Computed values

In experiments on unstrained Mn2AlB2 (Cmmm), the volume is 9.35 Å³/atom (diffraction). At the MACE-MPA-0 (machine-learned potential) level, Mn2AlB2 MAB phase [Cmmm] (+3% biaxial strain in the (001) plane) shows a volume of 9.4 Å³ per atom.
At the r²SCANh level, rhombohedral magnesium zinc sulfide MgZn6S7 [R3m, rhombohedral] shows a calculated smallest direct gap of 3.423 eV.
At the GGA-PBEsol level, Fr2RbH3 [I4/mmm] (-3% biaxial strain in the (100) plane, other dimensions held) shows a calculated smallest direct gap of 1.794 eV.
According to GGA-PBEsol, trigonal Ga3AlN2P2 [P3m1, trigonal] (uniaxially strained by -0.75% along [11-20]) (remark: doubtful) has an electron-phonon coupling constant λ of 0.171 and an electrons' mean free path at 300 K of 24.16 nm.
According to GGA-PBEsol, rhombohedral Pt-Cu compound Pt3Cu2 [R-3m, rhombohedral] (pressurized to 16 GPa) has a density of states within about 0.2 eV of the Fermi level of 0.777 states/eV per atom.
According to HSE, rhombohedral AlGeSb [R-3m, rhombohedral] has a calculated band gap of 0.00 eV.
At the r²SCAN level, MgSc2N [R-3m] shows a resistivity times mean free path, ρλ (in the basal plane) of 13.87 10⁻¹⁶ Ω m² and a resistivity times mean free path, ρλ (along c) of 29.61 10⁻¹⁶ Ω m².
At the BEEF-vdW level, triclinic HfSnPtSeS5 [P1, triclinic] shows a calculated band gap of 1.40 eV.
At the HSE level, rhombohedral CdZn3GeO6 [R3m, rhombohedral] (using the CdZn3SnO6 cell parameters) shows a calculated band gap of 1.31 eV.
At the HSE level, monoclinic GaAlS2Se [Cm, monoclinic] (+1% (100) biaxial strain, out-of-plane dimension fixed) shows a calculated smallest direct gap of 3.043 eV, an energy relative to the unstrained cell of 1.281 meV/atom and a mean in-plane stress, positive in tension of 0.856 GPa.
Experimentally, MgWO4 (P2/c) has an optical gap of 4.17 eV (at an unstated temperature, by ultraviolet–visible spectroscopy, on a sample made by solid-state reaction). At the r²SCANh level, wolframite-type MgWO4 shows a calculated band gap of 4.71 eV.
At the MS1 level, NaBe4Sb3 [R-3m] shows a volume of 20.4 Å³ per atom.